PBE run on Y4CoPt6Ga6 in Im-3m finished: atomic volume = 18.0 Å³ per atom
GFN1-xTB (tight binding) run on GeSi9 in No. 44 finished: atomic volume = 22.2 Å³ per atom
PBE run on mercury telluride in No. 154 finished: atomic volume = 33.5 Å³ per atom [measured: HgTe (F-43m): volume = 33.70 Å³/atom (diffraction)]
r2SCAN run on CoPt2RuSi4 in No. 6 finished: atomic volume = 13.8 Å³ per atom
PBEsol run on CdZn2S2Se in P3m1, -1.2% biaxial strain in the (0001) plane finished: atomic volume = 21.6 Å³ per atom
PBEsol run on monoclinic tungsten(VI) oxide in No. 14, +2% biaxial strain in the (001) plane finished: atomic volume = 13.9 Å³ per atom [measured: unstrained WO3 (P21/c): volume = 13.22 Å³/atom (diffraction)]
MACE-MPA-0 (machine-learned potential) run on wurtzite SiGe in No. 186 finished: atomic volume = 21.9 Å³ per atom
r²SCAN+D3(BJ) run on trigonal tellurium, +1.5% biaxial strain in the (11-20) plane finished: atomic volume = 34.7 Å³ per atom [measured: unstrained Te (P3121): volume = 34.00 Å³/atom (diffraction)]